In experiments on Be3Mn4Si3O12S (P-43n), the volume is 12.14 Å³/atom (diffraction). With optB86b-vdW, we obtain for Be3Mn4Si3O12S [P-43n, No. 218] an atomic volume of 12.3 Å³/atom. Experimentally, MnSn2 (I4/mcm) has a volume of 20.13 Å³/atom (diffraction). With r2SCAN, we obtain for MnSn2 (manganese distannide) [I4/mcm, No. 140] an atomic volume of 21.6 Å³/atom. Experiment gives TlInP2Se6 (P-1) a volume of 26.06 Å³/atom (175 K, diffraction). Calculations on TlInP2Se6 [P-1, No. 2] with vdW-DF-cx yield an atomic volume of 25.9 Å³/atom. Measurements on GaS (P63/mmc) find a volume of 21.57 Å³/atom (diffraction). Calculations on β-GaS [P63/mmc] with r2SCAN+D3 yield an atomic volume of 21.6 Å³/atom. As measured, ErVO4 (I41/amd) has a volume of 13.17 Å³/atom (diffraction). Calculations on ErVO4 [I41/amd] with vdW-DF3-opt2 yield an atomic volume of 13.0 Å³/atom. With r2SCAN+D3, we obtain for OsAl2 [I4/mmm] an atomic volume of 13.6 Å³/atom. Measurements on Pd2Si (P-62m) find a volume of 13.94 Å³/atom (diffraction). With B3LYP, we obtain for hexagonal palladium silicide an atomic volume of 14.8 Å³/atom. Measurements on MoI2 (Cmce) find a volume of 34.64 Å³/atom (diffraction). Calculations on MoI2 (molybdenum diiodide) [Cmce, No. 64] with revTPSS (remark: it relaxed far from the starting structure) yield an atomic volume of 39.5 Å³/atom.